Computed values

Ba$_2$TiPbO$_6$ (space group Amm2)
functional: DFT (PBEsol)
volume per atom: 14.4 A^3/atom

Ga$_3$YN$_4$ (space group Amm2)
functional: DFT (PBEsol)
direction-averaged hole mass m$_h$ (harmonic mean): 1.317 m_e

GaSbTe$_3$ (space group Cc)
functional: DFT (PBE)
calculated bandgap: 0.65 eV

In$_5$AlAs$_2$Sb$_4$ (space group P3m1)
functional: PET-OMAD-S (machine-learned potential)
volume per atom: 31.4 A^3/atom

LiBO2 (space group P21/c), -1% biaxial strain in the (001) plane
functional: DFT (r2SCAN)
length of lattice vector a: 5.770 Å
unit-cell parameter b: 4.314 Å
lattice parameter c: 6.431 Å
mass density: 2.254 g/cc
mean NN distance: 1.491 Å
d$_{min}$(Li–first shell): 1.922 Å
measured: LiBO2 (monoclinic, infinite BO2 chains, P21/c): a = 5.853, b = 4.346 Å (single crystal, P2_1/c setting, single-crystal XRD, on the paper's own axes); unstrained LiBO2 (P21/c): density = 2.18 g/cm³

In$_5$AlP$_4$As$_2$ (space group Cm)
functional: DFT (PBEsol)
d$_{min}$(As–first shell): 2.468 Å
longest center-to-vertex distance in the As coordination polyhedron: 2.608 Å

Ti2SeS (space group Pmm2), +1.2% biaxial strain in the (010) plane
functional: DFT (PBEsol)
remark: doubtful
average DOS within approximately ±0.2 eV of the Fermi level: 0.193 states/eV per atom

TaMoN2 (space group Imm2), -1.2% uniaxial strain along [010]
functional: DFT (PBEsol)
volume per atom: 10.2 A^3/atom